Q: What does PBEsol+SOC give for CoCu in P-3m1?
A: The calculated band gap is 0.0 eV.

Q: What does MACE-MPA-0 (machine-learned potential) give for CdNRhSr2 in P4/mmm?
A: The E_f is -0.4 eV per atom.

Q: What does GGA-PBEsol give for Al5CoTa in P4/mmm?
A: The near-Fermi-level density of states (DOS, window half-width ≈ 0.2 eV) is 0.488 states/eV per atom.

Task: estimate the r2SCAN meta-GGA result for NiRu2Ti in P4/mmm.
Answer: calculated density 9.734 g/cm^3, ⟨d_NN⟩ 2.640 Å, unit-cell parameter a 3.779 Å, unit-cell parameter c 3.688 Å and mean distance between the titanium site and the 12 closest atoms 2.651 Å

Task: estimate the PET-OMat-S (machine-learned potential) result for Mn2Ni3 in R-3m (-2.4% (10-10) biaxial strain).
Answer: volume 10 Å³ per atom

Q: What does PET-OMAD-S (machine-learned potential) give for CSi2Ti2V2 in Cm (at p = 12 GPa)?
A: The volume is 12 Å³ per atom.

Task: estimate the rev-vdW-DF2 result for Ge2PdPtV2 in Pmc21 (remark: not the ground state).
Answer: calculated band gap 0.0 eV

Task: estimate the r2SCAN meta-GGA result for Au3SnSr in P4/nmm.
Answer: volume 24 Å³ per atom

Q: What does r2SCAN+D3(BJ) give for Hf3Ti2Se7Te3 in P3m1?
A: The E_f is -1.3 eV per atom.

Task: estimate the LAK result for In2AlP2As in P3m1.
Answer: optical absorption threshold at 10 per micron 2.836 eV, reflectance R at λ = 589 nm 27.47 %, refractive index n (λ = 589 nm) 3.199, imaginary part of the refractive index at 589 nm 0.100, refractive index n (λ = 193 nm) 1.628 and imaginary part of the refractive index at 193 nm 2.630

Q: What does HSE06 hybrid DFT give for Ge2LaMnPt in I-4m2 (-3% (001) biaxial strain)?
A: The net magnetization is 0.0 Bohr magnetons per atom.

Q: What does PET-OMAD-S+D3(BJ) (machine-learned potential) give for AlLuS4Zn in I-4?
A: The volume is 20 Å³ per atom.

Task: estimate the HSE06 hybrid DFT result for Rh2GaAs in Pmc21.
Answer: volume 15 Å³ per atom

Q: What does rVV10 give for AlCoIrMn in P4/nmm (under uniaxial strain of +0.8% in the [001] direction)?
A: The volume is 13 Å³ per atom.

Q: What does HSE06 hybrid DFT give for C3LuNY7 in R3m (at p = 3 GPa)?
A: The near-Fermi-level density of states (DOS, window half-width ≈ 0.4 eV) is 0.463 states/eV per atom.

Q: What does WC give for NiPd3 in Cmmm (in the PtPd3 lattice)?
A: The net magnetization is 0.4 Bohr magnetons per atom.

Experimentally, UFe2Si2 (I4/mmm) has a = 3.945 Å.
Task: estimate the GGA-PBEsol result for UFe2Si2 in I4/mmm.
Answer: calculated density 9.665 g/cm^3, ⟨d_NN⟩ 2.393 Å, unit-cell parameter a 3.904 Å, unit-cell parameter c 9.152 Å and mean distance between the iron site and the 4 closest atoms 2.239 Å

Task: estimate the mBEEF result for AgLi3Sc4Se8 in P-3m1.
Answer: m_e* 0.60 m_0

Q: What does SG4 give for HfMo8 in I4/mmm?
A: The calculated band gap is 0.0 eV.

Q: What does HISS give for CaCuO2 in Cmmm (+3% biaxial (010) strain at constant perpendicular cell length)?
A: The strain energy per atom is 19.99 meV/atom and the mean biaxial stress (tension positive) is 8.613 GPa.

Q: What does HSE06 hybrid DFT give for BaCaAg2As2 in P-3m1 (-1.5% uniaxial strain along [11-20])?
A: The calculated band gap is 0.5 eV.

Task: estimate the OFR2 result for GdGePt3 in P4mm.
Answer: volume 18 Å³ per atom

Q: What does PET-OMAD-S (machine-learned potential) give for BiO2SeY in Cmcm (-1.2% (100) biaxial strain)?
A: The volume is 17 Å³ per atom.

Task: estimate the r2SCAN+D3(BJ) result for S4Te2Ti2V in P3m1.
Answer: near-Fermi-level density of states (DOS, window half-width ≈ 0.2 eV) 0.488 states/eV per atom, degree of spin polarisation around E_F -17.94 % and maximum atom-resolved spin moment 1.225 μ_B

Q: What does GGA-PBEsol give for cubic perovskite O3SrTa in Pm-3m (+3% (110) biaxial strain)?
A: The volume is 13 Å³ per atom.

Q: What does GGA-PBEsol give for Ta4Ti5 in I4/mmm?
A: The lowest optical phonon frequency at Γ (imaginary shown as negative) is -44.84 1/cm.

Task: estimate the GGA-PBEsol result for Ni6SiV in P4/mmm (under uniaxial strain of +0.8% in the [100] direction).
Answer: near-Fermi-level density of states (DOS, window half-width ≈ 0.2 eV) 0.770 states/eV per atom, strain energy per atom 0.442 meV/atom and tension-positive uniaxial stress 1.726 GPa

Q: What does AM05 give for AuBa2Bi3Pd4 in P-4m2?
A: The near-Fermi-level density of states (DOS, window half-width ≈ 0.2 eV) is 0.479 states/eV per atom.

Task: estimate the r2SCAN+rVV10+SOC result for Pd3In2Sn3 in R-3m (at 10 GPa).
Answer: calculated band gap 0.0 eV

Q: What does GGA-PBEsol give for Fe2InTi2 in P4/mbm?
A: The net magnetization is 0.5 Bohr magnetons per atom.

Q: What does MACE-MPA-0 (machine-learned potential) give for Al2CaO6Zr in P4/mmm?
A: The Hill shear modulus is 128.6 GPa, the VRH Young's modulus is 314.5 GPa, the elastic constant C11 is 344.4 GPa, the elastic constant C12 is 117.4 GPa, the elastic constant C13 is 104.6 GPa and the elastic constant C33 is 357.3 GPa.

Q: What does MS-PBEl give for GeMnZr in P-62m (parallel (FM) spin order)?
A: The near-Fermi-level density of states (DOS, window half-width ≈ 0.2 eV) is 0.444 states/eV per atom, the degree of spin polarisation around E_F is 2.29 % and the maximum atom-resolved spin moment is 3.348 μ_B.